First-principles data

CaK2Se2 (space group P-3m1), +1.6% biaxial strain in the (10-10) plane by DFT-HSE06 => calculated direct band gap 2.948 eV, strain energy per atom 1.632 meV/atom, mean in-plane normal stress in the tension-positive convention 0.485 GPa
ZnBa2F6 (space group No. 139), -3% biaxial strain in the (110) plane, other dimensions held by DFT-r2SCAN => calculated direct band gap 6.755 eV
SrRbCl3 (space group No. 127) by DFT-HSE06 => calculated direct band gap 6.252 eV
Al3B3N3SbP2 (space group No. 157), -0.75% biaxial strain in the (0001) plane by GW (G0W0@HSE06) => calculated direct band gap 1.776 eV, median photon energy hν for optical transitions 6.917 eV
monoclinic aluminum niobate (space group No. 12), +1.5% uniaxial strain along [010], other dimensions held by DD-PBE0 => calculated direct band gap 6.252 eV
Bi4Sc2Ba3 (space group No. 12) by r2SCANh => calculated direct band gap 1.159 eV
Ba2BiTaO6 (space group C2/m), -3% biaxial strain in the (010) plane by DFT-HSE06 => calculated direct band gap 3.503 eV, directionally averaged hole effective mass (harmonic mean) 0.381 m₀, mean in-plane normal stress in the tension-positive convention -8.585 GPa; vs experimental value: Ba2BiTaO6 (R-3): band gap = 3.2 eV (film, 40 nm, optical absorption)
BiLaO4 (space group No. 15), -1% uniaxial strain along [010] by DFT-HSE06 => calculated direct band gap 2.666 eV, strain energy per atom 0.741 meV/atom, axial stress under uniaxial loading (tensile positive) -1.281 GPa
fergusonite YNbO4 (space group C2/c) by DFT-r2SCAN => calculated direct band gap 4.287 eV; vs experimental value: optical gap = 4.4 eV (luminescence excitation spectrum)
LuSeH (space group P-6m2) by SCAN => calculated direct band gap 2.142 eV
C2HgN2 (space group No. 122) by LMBJ => calculated direct band gap 6.173 eV
Ge4STe3 (space group No. 160) by DFT-HSE06 => calculated direct band gap 0.425 eV
C6H6O4 (space group No. 4) by r2SCANh => calculated direct band gap 4.469 eV
C3H5NTe2 (space group P-1), at 2 GPa by TASK => calculated direct band gap 2.375 eV
GaSeF (space group No. 12) by HSE06+D3(BJ) => calculated direct band gap 3.112 eV
Ba3WO6 (space group Fm-3m), at 15 GPa by DD-r2SCANH => calculated direct band gap 4.768 eV